TiRu3C2N2 (I4/mmm) was studied in r2SCAN-L, where its DOS within ~0.2 eV of E$_{F}$ equals 0.971 states/eV per atom.

When ZrN (Fm-3m) is measured, the plasma energy is 8.08 eV (film, Drude-Lorentz fit to a published dielectric function) and the plasma energy is 8.07 eV (at room temperature, by spectroscopic ellipsometry, on an epitaxial film). rock salt ZrN (Fm$\bar{3}$m) (+1.2% uniaxial strain along [001]) was studied in r2SCAN, where its DOS within ~0.2 eV of E$_{F}$ equals 0.329 states/eV per atom, its average v$_{F}$ equals 10.25 10⁵ m/s, its direction-averaged Drude plasma frequency equals 8.853 eV, its ω$_{p}$ (basal plane) equals 8.903 eV, its free-carrier plasma energy in the c direction equals 8.752 eV and its (ρλ)_avg over directions equals 6.735 10⁻¹⁶ Ω m².

Hf3S4Te2 (C2/m) (+2% biaxial strain in the (100) plane, other dimensions held) was studied in r2SCAN+D3(BJ), where its DOS within ~0.2 eV of E$_{F}$ equals 0.056 states/eV per atom, its strain energy equals 5.158 meV atom⁻¹ and its average in-plane stress (σ$_{xx}$ + σ$_{yy}$)/2 (tensile > 0) equals 1.547 GPa.

Within rSCAN, YRuPO (P4/nmm) is found to have a DOS within ~0.2 eV of E$_{F}$ of 0.288 states/eV per atom.

Hf2Ti2O (P4/mmm) (+2% uniaxial strain along [110]) was studied in MGGAC, where its DOS within ~0.2 eV of E$_{F}$ equals 0.623 states/eV per atom.

LaCu$_{2}$Ga$_{2}$ (I4/mmm) was studied in revTPSS, where its DOS within ~0.2 eV of E$_{F}$ equals 0.586 states/eV per atom.

Within PBEsol, Mg$_{2}$CoSn (P6$_{3}$/mmc) (+2% uniaxial strain along [11-20], other dimensions held) is found to have a DOS within ~0.2 eV of E$_{F}$ of 0.604 states/eV per atom, a strain energy of 3.758 meV atom⁻¹ and a stress along the uniaxial loading direction (positive for tension) of 3.062 GPa.

Within PBEsol, YGe$_{3}$ (Cmcm) (+2% uniaxial strain along [010]) is found to have a DOS within ~0.2 eV of E$_{F}$ of 0.300 states/eV per atom, a strain energy of 3.018 meV atom⁻¹ and a stress along the uniaxial loading direction (positive for tension) of 2.406 GPa.

CrB$_{4}$ (Immm) (+1.6% biaxial strain in the (001) plane) was studied in r2SCAN+rVV10, where its DOS within ~0.2 eV of E$_{F}$ equals 0.123 states/eV per atom, its strain energy equals 7.503 meV atom⁻¹ and its average in-plane stress (σ$_{xx}$ + σ$_{yy}$)/2 (tensile > 0) equals 9.880 GPa.

Within N12, Ni2AgGe (P4/mmm) (remark: doubtful: it relaxed to a cell whose proportions differ from the given one's by over 8%) is found to have a DOS within ~0.2 eV of E$_{F}$ of 0.553 states/eV per atom and an average v$_{F}$ of 3.603 10⁵ m/s.

OsOBr$_{2}$ (Immm) was studied in HSE06+D3(BJ), where its DOS within ~0.2 eV of E$_{F}$ equals 0.176 states/eV per atom and its average v$_{F}$ equals 10.12 10⁵ m/s.

Within r2SCAN, Mg$_{4}$YSc$_{3}$Ir$_{2}$ (Amm2) (-2.25% biaxial strain in the (010) plane) is found to have a DOS within ~0.2 eV of E$_{F}$ of 0.466 states/eV per atom, a strain energy of 4.781 meV atom⁻¹ and an average in-plane stress (σ$_{xx}$ + σ$_{yy}$)/2 (tensile > 0) of -1.813 GPa.

LuAu$_{4}$Sn (P6/mmm) was studied in TASK, where its DOS within ~0.2 eV of E$_{F}$ equals 0.352 states/eV per atom.

Within LDA, Co$_{2}$Si (Fm$\bar{3}$m) is found to have a DOS within ~0.2 eV of E$_{F}$ of 1.474 states/eV per atom, an average v$_{F}$ of 2.963 10⁵ m/s, a spin polarization ratio near the Fermi energy of -22.70 % and a maximum spin magnetic moment on a single atom of 0.180 μ_B.

Within HSE03, ScNi$_{4}$Pb (Cmmm) is found to have a DOS within ~0.2 eV of E$_{F}$ of 0.642 states/eV per atom.

Ta$_{2}$InAl (I$\bar{4}$m2) was studied in LDA, where its DOS within ~0.2 eV of E$_{F}$ equals 0.624 states/eV per atom and its average v$_{F}$ equals 4.032 10⁵ m/s.

Within rMS-RPBEl, SnSi3CGe3 (P3m1) is found to have a DOS within ~0.2 eV of E$_{F}$ of 0.038 states/eV per atom.

RhNi$_{2}$Ag$_{3}$ (P4/mmm) (on the lattice of RhNi2Zn3) was studied in LDA, where its DOS within ~0.2 eV of E$_{F}$ equals 1.352 states/eV per atom, its spin polarization ratio near the Fermi energy equals -17.76 % and its maximum spin magnetic moment on a single atom equals 0.291 μ_B.

Within r2SCAN+rVV10, Hf$_{5}$Cr (P4/mmm) is found to have a DOS within ~0.2 eV of E$_{F}$ of 1.145 states/eV per atom, a spin polarization ratio near the Fermi energy of -21.04 % and a maximum spin magnetic moment on a single atom of 2.567 μ_B.

Ti$_{4}$CuInC$_{2}$ (P$\bar{6}$m2) was studied in SCAN, where its DOS within ~0.2 eV of E$_{F}$ equals 0.720 states/eV per atom.

Fe2Si (P-3m1) was studied in HSE06 (remark: doubtful: the cells may be in different spin or electronic states, so their differences needn't come from the stated change), where its DOS within ~0.2 eV of E$_{F}$ equals 0.432 states/eV per atom, its spin polarization ratio near the Fermi energy equals -50.27 % and its maximum spin magnetic moment on a single atom equals 3.092 μ_B.

CaGe$_{2}$Zn$_{2}$ (I4/mmm) (on the lattice of CaCu2Zn2) was studied in vdW-DF2, where its DOS within ~0.2 eV of E$_{F}$ equals 0.402 states/eV per atom.

MoRu3 (I4/mmm) was studied in HSE06, where its DOS within ~0.2 eV of E$_{F}$ equals 0.659 states/eV per atom and its average v$_{F}$ equals 6.436 10⁵ m/s.

LaCoNiP$_{2}$ (I$\bar{4}$m2) (+2% biaxial strain in the (001) plane) was studied in PBEsol, where its DOS within ~0.2 eV of E$_{F}$ equals 0.932 states/eV per atom, its spin polarization ratio near the Fermi energy equals -30.09 %, its maximum spin magnetic moment on a single atom equals 0.531 μ_B, its strain energy equals 2.647 meV atom⁻¹ and its average in-plane stress (σ$_{xx}$ + σ$_{yy}$)/2 (tensile > 0) equals 1.257 GPa.